First-principles data

## zinc-blende CdS, (001) in-plane biaxial strain of +4.5%, no out-of-plane cell relaxation
GGA-PBEsol results
mean nearest-neighbour distance: 2.602 angstrom
min. Cd–1NN distance: 2.602 angstrom
largest Cd–ligand distance in the first coordination shell: 2.602 angstrom

## MgZnSe2 (space group P3m1)
GGA-PBE results
orientationally averaged effective hole mass (harmonic average): 0.345 mₑ

## zinc-blende BeSe (space group F-43m, no. 216), biaxial ε_∥ = -1.5%, (001) plane
PET-MAD-S 1.6 (machine-learned potential) results
total energy per atom referenced to zero strain: 3.393 meV/atom
average in-plane stress (tensile positive): -2.183 GPa

## NbTa3 (space group P4/mmm)
LDA results
DOS within ~0.2 eV of E_F: 1.368 states/eV per atom
mean Fermi speed: 5.321 10⁵ m/s

## Tl (space group P63/mmc, no. 194)
GGA-PBEsol results
wavenumber of the lowest-lying optical phonon at the Brillouin zone centre (negative if imaginary): 32.83 cm⁻¹

## NiAs-type IrSn (space group P63/mmc, no. 194), biaxial ε_∥ = +1.6%, (0001) plane
GGA-PBEsol results
DOS within ~0.2 eV of E_F: 0.460 states/eV per atom
mean Fermi speed: 6.890 10⁵ m/s
unscreened plasma energy averaged over polarisation directions: 6.162 eV
in-plane Drude plasma frequency: 6.655 eV
c-axis Drude plasma frequency: 5.035 eV
⟨ρλ⟩ (orientational average): 10.89 10⁻¹⁶ Ω m²

## Ti2VCN2 (space group P3m1)
r²SCAN results
DOS within ~0.2 eV of E_F: 0.443 states/eV per atom
unscreened plasma energy averaged over polarisation directions: 5.083 eV
in-plane Drude plasma frequency: 5.208 eV
c-axis Drude plasma frequency: 4.824 eV
⟨ρλ⟩ (orientational average): 9.410 10⁻¹⁶ Ω m²
basal-plane ρλ: 8.826 10⁻¹⁶ Ω m²

## WGeSi (space group Fdd2)
r²SCAN results
DOS within ~0.2 eV of E_F: 0.346 states/eV per atom
unscreened plasma energy averaged over polarisation directions: 3.353 eV
⟨ρλ⟩ (orientational average): 20.50 10⁻¹⁶ Ω m²

## α-Hf
GGA-PBEsol results
DOS within ~0.2 eV of E_F: 0.819 states/eV per atom
mean Fermi speed: 3.507 10⁵ m/s
Voigt–Reuss–Hill shear modulus: 56.77 GPa
Young's modulus E in the Hill approximation: 146.3 GPa
elastic modulus C11: 190.4 GPa
elastic modulus C12: 74.22 GPa
experiment: shear modulus = 55.8 GPa (hcp), Young's modulus = 137 GPa (polycrystal, 298 K), C11 = 181.1 GPa (α, hcp, single crystal, 298 K, adiabatic), C12 = 77 GPa

## Ag3Ir (space group P-6m2)
GGA-PBEsol results
DOS within ~0.2 eV of E_F: 0.681 states/eV per atom
mean Fermi speed: 4.867 10⁵ m/s
unscreened plasma energy averaged over polarisation directions: 6.993 eV
in-plane Drude plasma frequency: 7.579 eV
c-axis Drude plasma frequency: 5.641 eV
⟨ρλ⟩ (orientational average): 8.490 10⁻¹⁶ Ω m²

## Ca2N (space group R-3m, no. 166), under 2 GPa pressure
GGA-PBEsol results
cell volume per atom: 22 Å^3/atom
experiment: Ca2N (R-3m) at ambient pressure: volume = 24.02 Å³/atom (298 K, diffraction)

## WSiC2 (space group P3m1, no. 156)
GGA-PBEsol results
remark: without LO-TO splitting
highest-frequency Γ mode without LO–TO splitting: 779 cm⁻¹

## wurtzite ZnO (space group P63mc), at 5 GPa
r²SCAN results
orientationally averaged effective hole mass (harmonic average): 0.570 mₑ
experiment: ZnO (wurtzite, P63mc) at ambient pressure: hole mass = 0.59 m_e

## cubic ReO3 (space group Pm-3m, no. 221), under 5 GPa pressure
GGA-PBEsol results
theoretical electronic band gap: 0.0 eV
experiment: ReO3 (Pm-3m) at ambient pressure: band gap = 0 eV (a metal, no gap)

## β-cristobalite SiO2 (space group I-42d, no. 122), under 4 GPa pressure
LDA results
theoretical electronic band gap: 6.7 eV
experiment: SiO2 (amorphous, fused silica) at ambient pressure: band gap = 9.0 eV (298 K)

## cubic BN, under 5 GPa pressure
PET-OMAD-S (machine-learned potential) results
cell volume per atom: 6 Å^3/atom
experiment: BN (F-43m) at ambient pressure: volume = 5.91 Å³/atom (diffraction)